Computed values

CuZnPt₂Ba₄Sb₄ in Imm2, uniaxial [001] strain of -2% | HSE06 | average volume per atom 30 Å³ per atom
ZnIr₃ in I4/mmm | PET-OMat-S (machine-learned potential) | B0 265 GPa
B₄P₃Sb in Amm2, uniaxial [001] strain of -0.75% | HSEsol | calculated lowest direct band-gap energy E_dir 1.135 eV
TiAuAl in I4mm | rSCAN | ΔHf -0.5 eV per atom
V₂RbCsN₄ in F4̄3m | PBEsol (remark: doubtful) | directionally averaged hole effective mass (harmonic mean) 0.254 mₑ
MgAgAs-type PdErSb | PBEsol (remark: doubtful: the run may have ended in a false, metastable or unconverged electronic or spin state) | density of states within about 0.4 eV of the Fermi energy 3.468 states/eV per atom | spin polarization ratio near the Fermi energy -89.02 % | maximum site-projected spin moment 2.553 Bohr magnetons
GaZn₃Ba in I4mm | PBEsol | average volume per atom 21 Å³ per atom
ordered Zr₀.₂₅Hf₀.₇₅C in Pmmm | OFR2 | density of states within about 0.2 eV of the Fermi energy 0.134 states/eV per atom
C2H6Zn in P21/c, at 1 GPa | HSE06+D3 (remark: without LO-TO splitting) | top zone-centre optical mode 3136 cm⁻¹
rhombohedral FeLaO₃ in R3̄c, uniaxial [0001] strain of -1% | r²SCAN | a 5.623 Å | unit-cell edge length c 13.31 Å | ρ 6.638 g/cm3 | average nearest-neighbour interatomic distance 2.087 Å | shortest Fe nearest-neighbour distance 2.008 Å | first-shell Fe bond distance (max.) 2.008 Å [lab value: unstrained FeLaO3 (orthorhombic, Pnma): density = 6.63 g/cm³]
Ga₃Sc in Fm3̄m | HSE06 | calculated bandgap 0.0 eV [lab value: Ga3Sc (Pm-3m): band gap = 0 eV (a metal, no gap)]
Al₄PAs₂Sb in P4̄m2 | GFN1-xTB (tight binding) | lowest optical phonon frequency at Γ (imaginary shown as negative) -35.75 cm⁻¹
ordered AlP₀.₂₅As₀.₇₅ in P4̄m2 | r2SCAN+D3(BJ) | me* 0.31 mₑ
Ir₈Mn in I4/mmm | HSE06 | average volume per atom 14 Å³ per atom
W₃Te₂S₄ in P1 | DD-r2SCANH | calculated bandgap 1.4 eV
FeFrF₆ in R3̄, lattice fixed to that of FrOsF₆ | r2SCAN+rVV10 | net magnetic moment μ 0.4 Bohr magnetons per atom
SnSiGe2 in P3m1 | v2-sregTM | density of states within about 0.2 eV of the Fermi energy 0.072 states/eV per atom
SrN₆ in Fddd | HSE06 | lowest optical phonon frequency at Γ (imaginary shown as negative) 64.91 cm⁻¹
GaAl₂Co₂Si in Imma | r²SCAN | density of states within about 0.4 eV of the Fermi energy 0.416 states/eV per atom | spin polarization ratio near the Fermi energy 17.84 % | maximum site-projected spin moment 0.159 Bohr magnetons
Mg₄Rb₂KCsP₄ in I4mm | r²SCAN (remark: without LO-TO splitting) | top zone-centre optical mode 340 cm⁻¹
VTaBa₂N₆ in Amm2 | HSE06 | ΔHf -0.8 eV per atom
InRhSc₄ in P4/mmm, lattice fixed to that of Hf₄RhIn | r2SCAN+D3(BJ) | net magnetic moment μ 0.4 Bohr magnetons per atom
Ni₂GeO₄ in Fd3̄m, +2% biaxial (001) strain at constant perpendicular cell length | HSE06 | maximum site-projected spin moment 1.748 Bohr magnetons | energy difference ΔE with respect to the unstrained lattice 11.00 meV atom⁻¹ | average in-plane stress (tensile positive) 8.428 GPa [lab value: unstrained Ni2GeO4 (cubic, Fd-3m): ordered moment = 2.2 μB (for Ni, 4.2 K)]
In4AlP4As in I-4m2 | r²SCAN | calculated bandgap 1.2 eV
W₂V₃ in R3̄m | PET-OMAD-S (machine-learned potential) | lowest optical phonon frequency at Γ (imaginary shown as negative) 140.6 cm⁻¹
AlCdSbSe in R3m, (0001) in-plane biaxial strain of -2.4% | r²SCAN | average volume per atom 28 Å³ per atom
Ca₆S₅Se in C2/m, uniaxial [100] strain of -3% | HSE06 | calculated bandgap 3.1 eV
CaK₂Cl₄ in C2/m, +2% biaxial (010) strain at constant perpendicular cell length | LDA | energy difference ΔE with respect to the unstrained lattice 2.973 meV atom⁻¹ | average in-plane stress (tensile positive) 1.009 GPa
InScY₂N₄ in Pmm2, uniaxial strain ∥ [001]: -3.6%, transverse dimensions constant | r²SCAN | energy difference ΔE with respect to the unstrained lattice 21.17 meV atom⁻¹ | uniaxial stress σ (positive in tension) -14.27 GPa
AgRh₂Sc in P4/mmm | BEEF-vdW | average volume per atom 16 Å³ per atom
ordered AlAs₀.₂₅Sb₀.₇₅ in Pmm2 | PBEsol | B0 57 GPa
SnGe4Si in Imm2, at 4.5 GPa | GFN1-xTB (tight binding) (remark: without LO-TO splitting) | top zone-centre optical mode 373 cm⁻¹